Computed values

PBEsol predicts that tetragonal Zr2RuHg in P4/mmm (remark: without LO-TO splitting) has a highest phonon wavenumber at q = 0 (without LO–TO splitting) of 221 cm-1.
LDA predicts that CrB-type YSi ((100) in-plane biaxial strain of +3%) (remark: without LO-TO splitting) has a highest phonon wavenumber at q = 0 (without LO–TO splitting) of 311 cm-1.
r2SCAN gives cubic LiLuPtSn in F-43m (remark: without LO-TO splitting) a highest phonon wavenumber at q = 0 (without LO–TO splitting) of 333 cm-1.
MACE-MPA-0 (machine-learned potential) gives tetragonal SnSi6C in P-42m (remark: without LO-TO splitting) a highest phonon wavenumber at q = 0 (without LO–TO splitting) of 464 cm-1.
PBEsol predicts that monoclinic NaAuSe2 in C2/m (remark: without LO-TO splitting) has a highest phonon wavenumber at q = 0 (without LO–TO splitting) of 219 cm-1. Experimentally, NaAuSe2 (P21/c) has a highest zone-centre phonon of 236 cm⁻¹ (powder, far-IR absorption).
CHGNet 0.3.0 (machine-learned potential) gives rhombohedral SnSi3 in R-3m ((0001) in-plane biaxial strain of -3%) (remark: without LO-TO splitting) a highest phonon wavenumber at q = 0 (without LO–TO splitting) of 345 cm-1.
GFN1-xTB (tight binding) gives zinc-blende SiGe in F-43m (+2.25% uniaxial strain along [110], other dimensions held) (remark: without LO-TO splitting) a highest phonon wavenumber at q = 0 (without LO–TO splitting) of 325 cm-1. Measurements on Si0.5Ge0.5 (diamond-type random alloy, Fd-3m) find a highest zone-centre phonon of 490 cm⁻¹ (film, 300 K, Raman scattering).
PBEsol gives tetragonal TiZnIn2 in P4/mmm (remark: without LO-TO splitting) a highest phonon wavenumber at q = 0 (without LO–TO splitting) of 240 cm-1.